First-principles data

With PBEsol0+SOC, we obtain for Pb₂Cd₂SeTe₃ [R3m] (using the Cd₂Hg₂SeTe₃ cell parameters) a theoretical Eg^dir of 1.819 eV.

With TM, we obtain for PdRb₂F₂Br₂ [Pmm2] (using the Rb₂PdF₂Cl₂ cell parameters) a theoretical Eg^dir of 1.305 eV.

Calculations on Sr3SSe2 [Immm] with r²SCAN-L yield a theoretical Eg^dir of 2.979 eV.

When AgGa0.5In0.5Te2 (alloy, I-42d) is measured, the band gap is 1.14 eV (film, optical absorption). Calculations on GaInAg₂Te₄ [I4̄] (pressurized to 8 GPa) with GW (G0W0 from HSE06) yield a theoretical Eg^dir of 1.795 eV.